Calculated properties

GFN1-xTB (tight binding) run on famatinite-type InGa3P4 (I-42m) finished: mean atomic volume = 23 Å³ per atom
GGA-PBE run on Ca3Bi2 (P-3m1) (remark: doubtful: it relaxed to a cell whose proportions differ from the given one's by over 8%) finished: mean atomic volume = 36 Å³ per atom
GGA-PBE run on rock-salt zirconium monocarbide finished: mean atomic volume = 13 Å³ per atom [experiment: volume = 12.98 Å³/atom (298 K, diffraction)]
GGA-PBEsol run on Zr2Ni (No. 140) finished: mean atomic volume = 18 Å³ per atom [experiment: volume = 18.47 Å³/atom (diffraction)]